According to PBE0, GaAl<sub>3</sub>P<sub>2</sub>Sb<sub>2</sub> in No. 115 (under biaxial strain of +3% in the (001) plane, other dimensions fixed) has a computed smallest direct gap of 2.015 eV.
According to PBE0@PBE, K<sub>2</sub>Zn<sub>3</sub>P<sub>2</sub>I<sub>2</sub> in No. 46 (cell parameters taken from K<sub>2</sub>Zn<sub>3</sub>P<sub>2</sub>Br<sub>2</sub>) has a computed smallest direct gap of 3.839 eV.
At the GW (G0W0@PBE) level, CuAu-ordered GaAlN2 in P-4m2 (-0.5% biaxial strain in the (110) plane) shows a computed smallest direct gap of 3.853 eV.
At the r²SCAN+rVV10 level, H<sub>4</sub>InNF<sub>4</sub> in No. 140 (cell parameters taken from H<sub>4</sub>GaNF<sub>4</sub>) shows a computed smallest direct gap of 4.825 eV.
According to GW (G0W0@PBE), tetragonal hafnium(IV) oxide (-2% equibiaxial strain in (001)) has a computed smallest direct gap of 6.249 eV. As measured, unstrained HfO2 (phase not stated) has a smallest direct gap of 5.9 eV.
According to HSE06@PBE, W<sub>3</sub>MoS<sub>8</sub> in No. 25 (-1.5% equibiaxial strain in (010)) has a computed smallest direct gap of 1.842 eV. Experiment gives Mo0.25W0.75S2 (alloy, P63/mmc) a band gap of 2.27 eV (1 layer, 300 K, scanning tunnelling spectroscopy).
At the PBE0@PBE level, CuPt-ordered GaAlAs<sub>2</sub> shows a computed smallest direct gap of 2.237 eV.
According to PW91, Pb<sub>6</sub>S<sub>3</sub>SeTe<sub>2</sub> in No. 156 has a computed smallest direct gap of 0.808 eV.
At the HSE03 level, Zn<sub>2</sub>SSe in No. 160 shows a computed smallest direct gap of 2.446 eV.
At the HSE06 level, magnesium germanium nitride in No. 14 (+2% equibiaxial strain in (010)) shows a computed smallest direct gap of 3.588 eV. In the lab, MgGeN2 (Pna21) shows a band gap of 4.28 eV (film, optical transmittance).
At the PBE level, Ga<sub>7</sub>AlN<sub>8</sub> in No. 156 (-2% equibiaxial strain in (0001)) shows a computed smallest direct gap of 2.150 eV.
According to HSE06@PBE, CsRbCd<sub>2</sub>F<sub>6</sub> in No. 225 has a computed smallest direct gap of 5.098 eV.
At the GW (G0W0@PBE) level, hafnium titanate in No. 119 (under biaxial strain of +2.4% in the (001) plane, other dimensions fixed) shows a computed smallest direct gap of 4.130 eV.
According to optB88-vdW, Zn3Bi2S2Cl8 in C2/m (-1% biaxial strain in the (001) plane) has a computed smallest direct gap of 2.702 eV.
According to PBE+D3(BJ), α-Si3N4 in P31c (-0.5% biaxial strain in the (0001) plane) has a computed smallest direct gap of 4.878 eV. In the lab, unstrained Si3N4 (P31c) shows an optical gap of 5.6 eV (powder, diffuse reflectance edge).
At the HSE03 level, Ba<sub>2</sub>ZrTiO<sub>6</sub> in No. 123 (+1.5% equibiaxial strain in (001)) shows a computed smallest direct gap of 3.400 eV.
At the HSE06@PBE level, Pb<sub>2</sub>GeSiO<sub>8</sub> in No. 12 (cell parameters taken from Sn<sub>2</sub>GeSiO<sub>8</sub>) shows a computed smallest direct gap of 2.707 eV.
At the PBE level, PbHgZn<sub>6</sub>S<sub>8</sub> in No. 156 (cell parameters taken from CdHgZn<sub>6</sub>S<sub>8</sub>) shows a computed smallest direct gap of 1.031 eV.
According to PW91, a sheet of Sb4S3Se3 has a computed smallest direct gap of 0.835 eV.
At the HSE06 level, Pb<sub>5</sub>SnSe<sub>6</sub> in No. 10 (+0.8% equibiaxial strain in (010)) shows a computed smallest direct gap of 0.502 eV.
According to r2SCAN, KNaH<sub>2</sub>S<sub>2</sub> in No. 6 (-1.5% equibiaxial strain in (001)) has a computed smallest direct gap of 3.690 eV.
According to HSE06@PBE, plumbous oxide in No. 186 has a computed smallest direct gap of 2.775 eV. Experimentally, PbO (P4/nmm) has a smallest direct gap of 2.84 eV (300 K, optical absorption).
According to PBE, Al<sub>3</sub>AsSb<sub>2</sub> in No. 156 has a computed smallest direct gap of 0.342 eV.
At the HSE03 level, indium gallium zinc oxide in No. 160 (-1.5% equibiaxial strain in (0001)) shows a computed smallest direct gap of 2.573 eV. Experiment gives unstrained InGaZnO4 (R-3m) a band gap of 3.5 eV (single crystal).